LAK predicts that V3Mo3Sn2 intermetallic (R32) has a mean density of states in a window of roughly ±0.2 eV centred on E_F of 0.472 states/eV per atom.
r²SCAN gives SrAuZn3 intermetallic (I4mm) a mean density of states in a window of roughly ±0.2 eV centred on E_F of 0.489 states/eV per atom, a Drude ħω_p (rms average over x, y and z) of 5.858 eV, an intraband plasma frequency ω_p (E ∥ ab) of 6.342 eV, an ω_p ∥ c of 4.745 eV, a product of resistivity and electron mean free path, averaged over directions of 11.29 10⁻¹⁶ Ω m² and a basal-plane resistivity scaling figure of merit (ρ_0λ) of 9.355 10⁻¹⁶ Ω m².
r2SCAN+D3(BJ)-ATM gives ZrNb2Si2C5 (P3m1) a mean density of states in a window of roughly ±0.2 eV centred on E_F of 0.323 states/eV per atom.
r²SCAN gives SrNiAuCd intermetallic (R3m) (+1.5% (11-20) biaxial strain) a mean density of states in a window of roughly ±0.2 eV centred on E_F of 0.434 states/eV per atom, a mean Fermi speed of 5.562 10⁵ m/s, a strain energy E_s of 1.779 meV per atom and a mean in-plane stress (negative in compression) of 0.934 GPa.
r2SCAN+SOC predicts that Ag7Sn intermetallic (Fm-3m) (+1% (111) biaxial strain) has a mean density of states in a window of roughly ±0.2 eV centred on E_F of 0.246 states/eV per atom, a strain energy E_s of 1.911 meV per atom and a mean in-plane stress (negative in compression) of 1.660 GPa.
r²SCAN gives YRuIr (Imma) (+1.5% biaxial strain in the (001) plane) a mean density of states in a window of roughly ±0.2 eV centred on E_F of 0.915 states/eV per atom, a strain energy E_s of 5.045 meV per atom and a mean in-plane stress (negative in compression) of 3.099 GPa.
vdW-DF2 gives Sc3NiAl3Si2 (P-62m) a mean density of states in a window of roughly ±0.2 eV centred on E_F of 0.520 states/eV per atom.
HSE06 predicts that Ti4CdAg intermetallic (P4/mmm) has a mean density of states in a window of roughly ±0.2 eV centred on E_F of 0.440 states/eV per atom.
r²SCAN predicts that Pd2AgSn intermetallic (P4/mmm) has a mean density of states in a window of roughly ±0.2 eV centred on E_F of 0.426 states/eV per atom, a Drude ħω_p (rms average over x, y and z) of 6.676 eV, an intraband plasma frequency ω_p (E ∥ ab) of 7.064 eV, an ω_p ∥ c of 5.822 eV, a product of resistivity and electron mean free path, averaged over directions of 9.448 10⁻¹⁶ Ω m² and a basal-plane resistivity scaling figure of merit (ρ_0λ) of 8.845 10⁻¹⁶ Ω m².
HSE12 predicts that CaCu2As2 (P-3m1) has a mean density of states in a window of roughly ±0.2 eV centred on E_F of 0.394 states/eV per atom.
HSE06 predicts that Zr4Si2CN (P-3m1) (lattice parameters set to Ti4Si2CN values) has a mean density of states in a window of roughly ±0.2 eV centred on E_F of 0.247 states/eV per atom.
LDA gives molybdenum (Mo) (Im-3m) a mean density of states in a window of roughly ±0.2 eV centred on E_F of 0.624 states/eV per atom, a mean Fermi speed of 8.144 10⁵ m/s, a Drude ħω_p (rms average over x, y and z) of 9.100 eV and a product of resistivity and electron mean free path, averaged over directions of 5.634 10⁻¹⁶ Ω m². Experiment gives it a plasma energy of 7.2 eV (295 K, Drude fit). Experiment gives Mo (Im-3m) a product of resistivity and mean free path of 6.2 10⁻¹⁶ Ω m² (film, 295 K, by Fuchs' model, Fuchs-Sondheimer fit of resistivity against thickness).
HSE06 gives NbAl5 intermetallic (Amm2) a mean density of states in a window of roughly ±0.2 eV centred on E_F of 0.317 states/eV per atom.
r²SCAN gives AgCu2SbTe4 (I-42m) (pressurized to 6 GPa) a mean density of states in a window of roughly ±0.2 eV centred on E_F of 0.107 states/eV per atom.
PBEsol predicts that Sr2NiO3 (Immm) has a mean density of states in a window of roughly ±0.2 eV centred on E_F of 0.330 states/eV per atom, a spin polarization P close to the Fermi level of -25.27 %, a Hill shear modulus of 68.14 GPa, a Young's modulus (Voigt–Reuss–Hill average) of 170.8 GPa, a largest local spin magnetic moment μ_spin of 0.128 Bohr magnetons and a Poisson's ratio (Voigt–Reuss–Hill average) of 0.253.
r²SCAN gives PdIn2 intermetallic (P4/mmm) a mean density of states in a window of roughly ±0.2 eV centred on E_F of 0.361 states/eV per atom, a mean Fermi speed of 10.32 10⁵ m/s, a Drude ħω_p (rms average over x, y and z) of 7.013 eV, an intraband plasma frequency ω_p (E ∥ ab) of 6.761 eV, an ω_p ∥ c of 7.491 eV and a product of resistivity and electron mean free path, averaged over directions of 10.82 10⁻¹⁶ Ω m².
r²SCAN predicts that fluorite-type PtGa2 (Fm-3m) ([001] axis strained uniaxially by +2%) has a mean density of states in a window of roughly ±0.2 eV centred on E_F of 0.355 states/eV per atom, a mean Fermi speed of 11.22 10⁵ m/s, a Drude ħω_p (rms average over x, y and z) of 8.491 eV, an intraband plasma frequency ω_p (E ∥ ab) of 8.338 eV, an ω_p ∥ c of 8.789 eV and a product of resistivity and electron mean free path, averaged over directions of 8.111 10⁻¹⁶ Ω m².
r2SCAN+rVV10 predicts that AgGaSSe (C2/m) (lattice parameters set to InGaSSe values) has a mean density of states in a window of roughly ±0.2 eV centred on E_F of 0.471 states/eV per atom.
MS-B86bl gives manganese iridium germanide (Mn2IrGe) (P4/mmm) a mean density of states in a window of roughly ±0.2 eV centred on E_F of 0.599 states/eV per atom, a mean Fermi speed of 3.240 10⁵ m/s, a spin polarization P close to the Fermi level of -36.63 % and a largest local spin magnetic moment μ_spin of 3.348 Bohr magnetons.
LDA predicts that beta-zirconium monosilicide (uniaxially strained by +2.4% along [010], zero transverse strain) has a mean density of states in a window of roughly ±0.2 eV centred on E_F of 0.299 states/eV per atom and a mean Fermi speed of 4.896 10⁵ m/s.
r²SCAN gives Ba2CuAu intermetallic (P63/mmc) ([1-100] axis strained uniaxially by -0.75%) a mean density of states in a window of roughly ±0.2 eV centred on E_F of 0.653 states/eV per atom, a strain energy E_s of 0.285 meV per atom and a uniaxial stress σ (positive in tension) of -0.285 GPa.
HSE06 gives Sc2GaC MAX phase a mean density of states in a window of roughly ±0.2 eV centred on E_F of 0.328 states/eV per atom.
LDA predicts that LaTiIr2Ga (I-4m2) has a mean density of states in a window of roughly ±0.2 eV centred on E_F of 0.855 states/eV per atom.
r2SCAN+SOC gives platinum digermanide (PtGe2) (Pnnm) (biaxially strained by +2% in the (001) plane, cell otherwise fixed) a mean density of states in a window of roughly ±0.2 eV centred on E_F of 0.363 states/eV per atom.
MS-PBEl predicts that TiCu3Al4 intermetallic (P4/mmm) has a mean density of states in a window of roughly ±0.2 eV centred on E_F of 0.463 states/eV per atom.
vdW-DF3-opt2 gives Y2Pd4AlGa3 intermetallic (Amm2) a mean density of states in a window of roughly ±0.2 eV centred on E_F of 0.687 states/eV per atom.
HSE06 gives ditantalum silicide (Ta2Si) (I4/mcm) ([100] axis strained uniaxially by +1.2%) a mean density of states in a window of roughly ±0.2 eV centred on E_F of 0.380 states/eV per atom, a strain energy E_s of 1.486 meV per atom and a uniaxial stress σ (positive in tension) of 2.763 GPa.
r2SCAN+rVV10 predicts that MgScZnNi intermetallic (F-43m) has a mean density of states in a window of roughly ±0.2 eV centred on E_F of 0.587 states/eV per atom and a mean Fermi speed of 5.405 10⁵ m/s.
HISS gives SrTaN2 (R-3m) (on the lattice of CaTaN2) a mean density of states in a window of roughly ±0.2 eV centred on E_F of 0.253 states/eV per atom and a mean Fermi speed of 7.303 10⁵ m/s.
MS-B86bl predicts that W2IrRu intermetallic (I4/mmm) has a mean density of states in a window of roughly ±0.2 eV centred on E_F of 0.737 states/eV per atom and a mean Fermi speed of 6.131 10⁵ m/s.
vdW-DF-cx gives ZrNb2C2 (R-3m) a mean density of states in a window of roughly ±0.2 eV centred on E_F of 0.288 states/eV per atom.
PBEsol gives LaYGa2Al2 intermetallic (P-3m1) a mean density of states in a window of roughly ±0.2 eV centred on E_F of 0.669 states/eV per atom, a Hill shear modulus of 50.29 GPa, a Young's modulus (Voigt–Reuss–Hill average) of 121.9 GPa, an elastic constant C11 of 168.1 GPa, an elastic constant C12 of 42.21 GPa and an elastic constant C13 of 48.31 GPa.